Simulation summary

compound & symmetry & case & experiment & method & result \\
\hline
monoclinic AgCNS & - & applied [010]–[100] shear of +1.5% & - & PBEsol & static permittivity 13.1 \\
MgZn5S2Te4 & No. 156 & external pressure of 6 GPa & - & r2SCAN & volume 23.9 Å³/atom \\
InGa2P2Sb & No. 44 & - & - & HSE06 & computed smallest direct gap 0.810 eV \\
NaO & No. 136 & - & - & HSE06 & reflectance at 589 nm 3.199 %; refractive index at 589 nm 1.436; extinction coefficient at 589 nm 0.000; refractive index at 193 nm 1.494; extinction coefficient at 193 nm 0.013 \\
ScMnFe3Co & No. 160 & - & - & r²SCAN+rVV10 & net moment 1.99 μB/atom \\
ZrIn2Al & I4/mmm & on the lattice of ZrIn2Ga & - & r2SCAN & resistivity from phonons at 300 K (in the basal plane) 10.58 μΩ cm; resistivity from phonons at 300 K (along c) 11.70 μΩ cm; electron-phonon coupling constant λ 0.203; electrons' mean free path at 300 K 17.26 nm \\
α-AgGaO2 & No. 166 & +3% axial strain in the [1-100] direction & unstrained AgGaO2 (Pna21): band gap 2.19 eV (powder) & BEEF-vdW & computed smallest direct gap 1.558 eV \\
CrB-type TaB & - & applied [100]–[010] shear of +1.5% & - & PBEsol & lowest optical phonon at the zone centre (negative if imaginary) 171.3 cm⁻¹ \\
Ti2Mo2S5Se3 & P3m1 & +3.38% shear strain between [11-20] and [1-100] & - & r²SCAN+D3(BJ) & lowest optical phonon at the zone centre (negative if imaginary) 16.17 cm⁻¹ \\
K4SeSO6 & No. 156 & biaxial ε_∥ = -2%, (0001) plane & - & PET-MAD-S 1.6 (machine-learned potential) & energy relative to the unstrained cell 3.083 meV/atom; mean in-plane stress, positive in tension -1.361 GPa \\
SrZn2Pd3 & No. 191 & - & - & HSE06 & bulk modulus 92 GPa \\
Be4Se3O & No. 215 & - & - & PBEsol & bulk modulus 98 GPa \\
La5PdSn2 & No. 139 & - & - & PBEsol & density 7.711 g/cm³; mean distance to the nearest neighbour 3.364 Å; lattice constant a 7.014 Å; lattice constant c 9.091 Å; mean distance from Pd to its 12 nearest neighbours 3.411 Å; mean distance from La to its 12 nearest neighbours 3.411 Å \\
Sc2InYN4 & No. 10 & - & - & SG4 & volume 12.3 Å³/atom \\
Ga3AlN3As & No. 156 & - & - & PET-OMat-S (machine-learned potential) & volume 14.0 Å³/atom \\
Sc3In2AlN6 & No. 10 & - & - & DD-PBE0 & computed band gap 1.65 eV \\